{"compound": "RbCsHOCl", "space_group": "P1", "method": "HSE", "calculated E_gap [eV]": 4.66}
{"compound": "Ge7C", "space_group": "Pm", "method": "HSE12s", "calculated E_gap [eV]": 0.00}
{"compound": "Rb2SCl6", "space_group": "Fm-3m", "method": "PBEsol+D3(BJ)", "calculated E_gap [eV]": 1.92}
{"compound": "Zn4SSeTe2", "space_group": "Cm", "system": "uniaxially strained by -1.5% along [010]", "method": "N12", "calculated E_gap [eV]": 0.53}
{"compound": "Zn3SnSe2Te2", "space_group": "R3m", "method": "HISS", "calculated E_gap [eV]": 1.34}
{"compound": "calcium fluoride", "space_group": "P42/mnm", "experimental value": "CaF2 (Fm-3m): band gap 12.0 eV (approximate value)", "method": "GGA-PBEsol", "calculated E_gap [eV]": 6.83}
{"compound": "Tl2SeBr6", "space_group": "I4/m", "method": "HSE", "calculated E_gap [eV]": 2.70}
{"compound": "RuCu2Ti", "space_group": "F-43m", "method": "HSEsol", "calculated E_gap [eV]": 0.00}
{"compound": "gadolinia", "space_group": "C2/m", "system": "same cell size and shape as In2O3", "experimental value": "unstrained Gd2O3 (Ia-3): band gap 5.3 eV (approximate)", "method": "r²SCAN", "calculated E_gap [eV]": 3.64}
{"compound": "ZnAu2GeTe4", "space_group": "I-4", "method": "HISS", "calculated E_gap [eV]": 0.45}
{"compound": "CdRbSbBr2Cl4", "space_group": "C2", "method": "DD-RSH-CAM", "calculated E_gap [eV]": 5.38}
{"compound": "LaCaBa10", "space_group": "I4/mmm", "method": "HSE", "calculated E_gap [eV]": 0.00}
{"compound": "CuIr", "space_group": "P4/nmm", "system": "same cell size and shape as AgCu", "method": "HSE", "calculated E_gap [eV]": 0.00}
{"compound": "L21 SnPd2Y", "system": "external pressure of 2.5 GPa", "experimental value": "SnPd2Y (Fm-3m) at ambient pressure: band gap 0 eV (a metal, no gap)", "method": "HSE", "calculated E_gap [eV]": 0.00}
{"compound": "As4O7", "space_group": "P-1", "method": "HSE06+D3(BJ)", "calculated E_gap [eV]": 3.92}
{"compound": "MgTe", "space_group": "F-43m", "system": "-2.4% uniaxial strain along [001]", "experimental value": "unstrained MgTe (F-43m): band gap 3.5 eV (quoted in the Experimental column of Table 1)", "method": "HSE", "calculated E_gap [eV]": 3.21}
{"compound": "YCrF6", "space_group": "R-3", "system": "-4.5% biaxial strain in the (0001) plane, other dimensions held", "method": "WC", "calculated E_gap [eV]": 2.24}
{"compound": "CdMgSi2P4", "space_group": "I-4", "system": "(001) in-plane biaxial strain of -1.2%", "method": "GGA-PBEsol", "calculated E_gap [eV]": 1.45}
{"compound": "Sc2SbTe", "space_group": "P-6m2", "method": "GGA-PBEsol", "calculated E_gap [eV]": 0.00}
{"compound": "AuBa2As", "space_group": "Fm-3m", "method": "HSE", "calculated E_gap [eV]": 0.94}
{"compound": "Ti2CGe MAX phase", "space_group": "P63/mmc", "system": "(10-10) in-plane biaxial strain of +1.5%", "experimental value": "unstrained Ti2CGe (P63/mmc): band gap 0 eV (a metal, no gap)", "method": "GGA-PBEsol", "calculated E_gap [eV]": 0.00}
{"compound": "AlPdCuZr", "space_group": "F-43m", "method": "HSE", "calculated E_gap [eV]": 0.00}
{"compound": "Ga2S2Te", "space_group": "I41md", "method": "DD-RSH-CAM", "calculated E_gap [eV]": 3.51}
{"compound": "CuLa2Si3", "space_group": "P-6m2", "system": "same cell size and shape as La2AgSi3", "method": "WC", "calculated E_gap [eV]": 0.00}